Compound	Symmetry	Case	Theory	Remark	Result	measured
Bi2NbO8Ta	P2, #3	-	MACE-MPA-0 (machine-learned potential)	-	isotropic shear modulus μ (Hill approximation) 44.42 GPa; modulus of elasticity (Hill average) 115.2 GPa; highest Gamma-point phonon wavenumber of the calculated cell 720.4 cm^-1; mixing energy relative to BiNbO4 and BiTaO4 in the P2/c structure 1.567 meV atom⁻¹; Hill-averaged Poisson ratio 0.296; longitudinal sound velocity v_l (polycrystalline) 4.338 km s⁻¹	-
HfSe3	P21/m, #11	uniaxial [010] strain of -1.5%	HSE06+D3(BJ)	-	V/N 22.0 Å³/atom	-
HfNi3	Pm-3m, #221	-	HISS	-	average DOS within approximately ±0.2 eV of the Fermi level 0.134 states/eV per atom; isotropic shear modulus μ (Hill approximation) 96.84 GPa; modulus of elasticity (Hill average) 250.6 GPa; C11 323.9 GPa; C12 142.0 GPa; C44 101.0 GPa	-
Nb4Ti3Mo2	P-3m1	on the lattice of Nb4W3Mo2	DFT-r2SCAN	-	average nearest-neighbour interatomic distance 2.749 Å; average first-shell bond length around the Ti site 2.931 Å	-
InPdSb	P4/nmm, #129	-	DFT-HSE06	-	calculated energy gap 0.00 eV	-
β-Sn	I41/amd	-	r²SCAN+rVV10	-	average DOS within approximately ±0.2 eV of the Fermi level 0.436 states/eV per atom; Fermi-surface average of v_F 13.35 10⁵ m/s	-
Ag2Au3	C2/m, #12	2 GPa	DFT-PBEsol	without LO-TO splitting	highest Γ-point phonon frequency 165 cm^-1	-
BrCd2ClF4Rb2	I4mm, #107	-	r²SCAN+D4	-	V/N 23.4 Å³/atom	-
HfO8TiW2	Cmmm, #65	-	DFT-r2SCAN	-	average DOS within approximately ±0.4 eV of the Fermi level 0.379 states/eV per atom; isotropic shear modulus μ (Hill approximation) 114.7 GPa; modulus of elasticity (Hill average) 301.3 GPa; Hill-averaged Poisson ratio 0.313; longitudinal sound velocity v_l (polycrystalline) 6.921 km s⁻¹; isotropic aggregate V_S 3.611 km s⁻¹	-
NaRa2O6Br	Fm-3m	-	DFT-HSE06	-	lowest ω_opt(Γ) (< 0 if imaginary) 90.95 cm^-1	-
fergusonite LaNbO4	-	-	DFT-PBEsol	-	V/N 13.6 Å³/atom	volume 13.95 Å³/atom (diffraction)
AgAuI2	P63/mmc, #194	-	DFT-HSE06	-	calculated lowest direct bandgap 2.174 eV	-